First-principles data

DFT (r2SCAN) gives Zr4Pt2Pd2Al3Ga [Imm2, orthorhombic] a cell volume per atom of 17 Å3/atom.

DFT (r2SCAN) gives Ti3ZnAl [Cmcm, orthorhombic] a cell volume per atom of 16 Å3/atom.

DFT-PBEsol gives Ba3PdPt2Mn3Ga3 [Cm] a cell volume per atom of 24 Å3/atom.

DFT-PBEsol gives Sc2Co3Al [P6_3/mmc, hexagonal] a cell volume per atom of 14 Å3/atom.

DFT (r2SCAN) gives HfNb2CN2 [I4mm, tetragonal] a cell volume per atom of 11 Å3/atom.

MACE-MPA-0 (machine-learned potential) gives Li2B2SeS3 [C2] a cell volume per atom of 16 Å3/atom.

DFT (r2SCAN) predicts that Ge3Pb5 [Fmm2] has a cell volume per atom of 34 Å3/atom.

DFT (r2SCAN) predicts that Ba3ZnN2O [P4/mmm, tetragonal] has a cell volume per atom of 22 Å3/atom.

In the lab, NbCo2 (Fd-3m) shows a volume of 12.95 Å³/atom (diffraction). DFT-PBEsol predicts that NbCo2 [P6_3/mmc, hexagonal] has a cell volume per atom of 12 Å3/atom.

r²SCAN+D3(BJ)-ATM gives YRhPdZn [F-43m, cubic] a cell volume per atom of 17 Å3/atom.

PET-MAD-S 1.6 (machine-learned potential) gives K2Li2ThS4 [C2/m, monoclinic] a cell volume per atom of 24 Å3/atom.

DFT-PBEsol predicts that BaNiSnGe2 [I4mm, tetragonal] has a cell volume per atom of 21 Å3/atom.